First-principles data

HSE06 hybrid DFT run on cubic Cs₂LiAlF₆ (Fm3̄m) finished: computed least direct gap = 9.40 eV
HSE06 hybrid DFT run on tetragonal Ag₂BaZrS₄ (I4̄2m) finished: computed least direct gap = 2.03 eV
HSE06 hybrid DFT run on LiI (F-43m) finished: computed least direct gap = 5.08 eV, density = 2.55 g/cm³, energy above competing phases = 48 meV/atom; vs experimental value: LiI (B1, Fm-3m): density 4.06 g/cm³; LiI (rock salt, Fm-3m): band gap 6.1 eV (mostly low-temperature values)
HSE06 hybrid DFT run on hexagonal GaS finished: computed least direct gap = 2.72 eV; vs experimental value: smallest direct gap 3.05 eV (hexagonal)
HSE06 hybrid DFT run on orthorhombic TaI₄ (Cmc2₁) finished: computed least direct gap = 1.18 eV
HSE06 hybrid DFT run on As2TeSe2 (C2) finished: computed least direct gap = 1.37 eV
HSEsol run on triclinic LiNbI₂Br₄ (P1) finished: computed least direct gap = 1.67 eV, density = 4.39 g/cm³, energy above competing phases = 19 meV/atom
DFT (PBE) run on K3BP2 (R-3c) finished: computed least direct gap = 2.03 eV
r2SCAN+rVV10 run on triclinic MnBr₂ (P1̄) finished: computed least direct gap = 2.68 eV; vs experimental value: MnBr2 (P-3m1): band gap 4.4 eV (film, 1 layer, 1.7 K, scanning tunnelling spectroscopy)
r2SCAN+U run on trigonal CsYFe₂O₈ (P3̄m1) finished: computed least direct gap = 1.85 eV
HSE06 hybrid DFT run on rhombohedral Cs₂Rb₂BeP₂ (R3̄m) finished: computed least direct gap = 2.13 eV
HSE06 hybrid DFT run on KAg2PS4 (I-42m) finished: computed least direct gap = 2.64 eV
r2SCAN meta-GGA run on orthorhombic CsReN₂S (Pbcm) finished: computed least direct gap = 2.24 eV
r2SCAN meta-GGA run on CsZnSbTeSe2 (Cmc21) finished: computed least direct gap = 1.11 eV
HSE06 hybrid DFT run on rhombohedral ZnAl₃TiN₅ (R3m) finished: computed least direct gap = 2.60 eV, density = 4.20 g/cm³, energy above competing phases = 27 meV/atom
HSE06 hybrid DFT run on monoclinic Ti₂ON₂ (C2/c) finished: computed least direct gap = 2.21 eV, density = 4.54 g/cm³
HSE06 hybrid DFT run on trigonal CaTh₂I₆ (P3̄m1) finished: computed least direct gap = 1.31 eV
HSE06 hybrid DFT run on cubic Cs₂PbF₆ (Fm3̄m) finished: computed least direct gap = 5.81 eV
HSE06 hybrid DFT run on orthorhombic Mn₃SeS₂ (Cmcm) finished: computed least direct gap = 2.87 eV, density = 4.62 g/cm³
HSE06 hybrid DFT run on NaLu2HF6 (P3) finished: computed least direct gap = 5.93 eV, density = 6.68 g/cm³, energy above competing phases = 22 meV/atom
DFT (PBE) run on orthorhombic LiCaCl₃ (Cmc2₁) finished: computed least direct gap = 5.04 eV
r2SCAN meta-GGA run on ClF5 (P4/n) finished: computed least direct gap = 4.34 eV
HSEsol run on Zr2I3Br3 (P-62m), no spin finished: computed least direct gap = 0.97 eV, density = 4.39 g/cm³
HSE06 hybrid DFT run on orthorhombic LuRhS₃ (Pnma) finished: computed least direct gap = 1.09 eV
DFT (PBE) run on MgHfO3 (Pnma) finished: computed least direct gap = 4.28 eV
r2SCAN meta-GGA run on beta-LiAlH₄ finished: computed least direct gap = 4.56 eV
r2SCAN meta-GGA run on orthorhombic Li₂PbO₃ (Immm) finished: computed least direct gap = 1.71 eV
DFT (PBE) run on GdMoO4Cl (C2/m) finished: computed least direct gap = 2.57 eV
HSE06 hybrid DFT run on tetragonal Cs₂NaLaP₂ (P4̄m2) finished: computed least direct gap = 2.18 eV
HSE06 hybrid DFT run on rhombohedral Ba₂AsBr (R3̄m) finished: computed least direct gap = 1.78 eV
HSE06 hybrid DFT run on tetragonal Ag₂CuNbSe₄ (I4̄) finished: computed least direct gap = 1.33 eV
HSE06 hybrid DFT run on rhombohedral Hf₂SCl₂ (R3̄m) finished: computed least direct gap = 0.46 eV